Compound  Space group  System  Functional  Remark  Result  experiment
Ga4PAsSb2  Amm2  -  HSE03  -  directionally averaged hole effective mass (harmonic mean) 0.102 m_e  -
TiPt$_2$Se$_6$  P$\bar{3}$m1  at a pressure of 6 GPa  HISS  -  DOS within ~0.2 eV of E$_F$ 0.125 states/eV per atom  -
CaPt$_2$SiGe  I4mm  -  DFT (PBEsol)  -  enthalpy of formation -0.85 eV/atom  -
ReRh$_2$  Cmcm  at a pressure of 5 GPa  DFT (r2SCAN)  -  calculated bandgap 0.00 eV  -
CsCl-type CoFe  -  -  PBEsol+DMFT  -  largest persistent d-electron local moment in the paramagnet 2.412 μ_B; maximum instantaneous local moment of a d shell 2.679 μ_B  -
HfAuCuIn  F-43m  -  PET-OMAD-S (machine-learned potential)  -  Voigt–Reuss–Hill shear modulus 27.95 GPa; Young's modulus (Voigt–Reuss–Hill average) 78.37 GPa; single-crystal elastic constant C11 145.8 GPa; single-crystal elastic constant C12 127.2 GPa; single-crystal elastic constant C44 55.87 GPa; Voigt-Reuss-Hill Poisson ratio ν$_{VRH}$ 0.402  -
MgCu6In  P-6m2  -  PET-OMAD-S (machine-learned potential)  -  single-crystal elastic constant C44 40.61 GPa; Voigt-Reuss-Hill Poisson ratio ν$_{VRH}$ 0.347; longitudinal wave velocity of the polycrystalline aggregate 4.515 km/s; shear sound speed (polycrystalline) 2.187 km/s; θ$_D$ from the mean sound velocity 309.0 K  -
SnGe$_2$C  R3m  -  PET-OMat-S (machine-learned potential)  -  V/N 20.0 Å3/atom  -
BiRhCl$_6$  C2  constrained to the BiRhBr$_6$ lattice  rVV10  without LO-TO splitting  highest Γ-point phonon frequency 282 1/cm  -
CsLaSSe  R3m  -  DFT (r2SCAN)  -  effective mass of electrons 0.59 m_e  -
Hf$_4$AlPb  I422  -  optB88-vdW  -  enthalpy of formation -0.09 eV/atom  -
K$_4$InI$_3$Br$_2$  C2/m  +3% [010] uniaxial strain, lateral dimensions fixed  DFT (r2SCAN)  -  relative permittivity ε$_r$ (electronic contribution, averaged over directions) 3.132; long-wavelength refractive index n$_∞$ averaged over polarisation directions 1.770  -
FeCuP  P4/nmm  -  SevenNet-l3i5 (machine-learned potential)  without LO-TO splitting  highest Γ-point phonon frequency 450 1/cm  -
antifluorite Mg$_2$Si  -  uniaxially strained by -1.2% along [001]  hybrid DFT (HSE06)  -  V/N 21.0 Å3/atom  unstrained Mg2Si (Fm-3m): volume = 21.22 Å³/atom (diffraction)
Pt$_2$P$_3$N  P2$_1$  uniaxially strained by -4.5% along [010]  DFT (PBEsol)  -  min. optical phonon freq. at Γ (imag. as negative) 114.6 1/cm  -
RbCsTe  P4/nmm  -  TASK  -  effective mass of electrons 0.55 m_e  -
Nb$_4$C$_2$PS  P$\bar{6}$m2  -  r²SCAN+SOC  -  enthalpy of formation -0.95 eV/atom  -
Rb$_2$O  P4$_2$/mnm  -  hybrid DFT (HSE06)  -  calculated bandgap 1.30 eV  -
Sc3CoPd2  P4/mmm  -  LDA+SOC  -  DOS within ~0.2 eV of E$_F$ 0.693 states/eV per atom; largest local spin magnetic moment μ$_{spin}$ 0.001 μ_B  -
ZrCuAg  P4/nmm  -  vdW-DF  -  DOS within ~0.2 eV of E$_F$ 0.504 states/eV per atom  -
Hf$_2$ZrCN$_2$  P3m1  uniaxially strained by +1.5% along [11$\bar{2}$0]  DFT (r2SCAN)  without LO-TO splitting  highest Γ-point phonon frequency 605 1/cm  -
Cs$_2$SeCl$_4$Br$_2$  I4/mmm  -  hybrid DFT (HSE06)  -  calculated bandgap 2.88 eV  -
Zr2Cu4SiGe3  Amm2  -  r²SCAN+SOC  -  DOS within ~0.4 eV of E$_F$ 0.286 states/eV per atom; ΔE$_{mix}$ vs. I4/mmm ZrCu$_2$Si$_2$ and I4/mmm ZrCu$_2$Ge$_2$ 1.812 meV atom⁻¹  -
Co2TiSi2  I4/mmm  -  PET-OMat-S (machine-learned potential)  -  enthalpy of formation -0.61 eV/atom  -